DFT results

crystal; symmetry; system; theory; result; experimental value
monoclinic Sb2SSeTe; P21/m; (010) in-plane biaxial strain of +3%; MACE-MPA-0+D3(BJ) (machine-learned potential); average volume per atom 28.9 Å^3/atom; -
theta-Al2O3; -; -; DFT-r2SCAN; "lattice parameter along the a axis 11.79 Å; unit-cell edge length b 2.909 Å; c-axis lattice parameter 5.619 Å; crystal density 3.621 g/cm3; nearest-neighbor distance averaged over all atoms 1.785 Å; lattice parameter β (conventional cell) 104.1 degrees"; a = 11.795, b = 2.91, c = 5.621 Å (powder, diffraction structure refinement, on the paper's own axes), density = 3.69 g/cm³ (θ)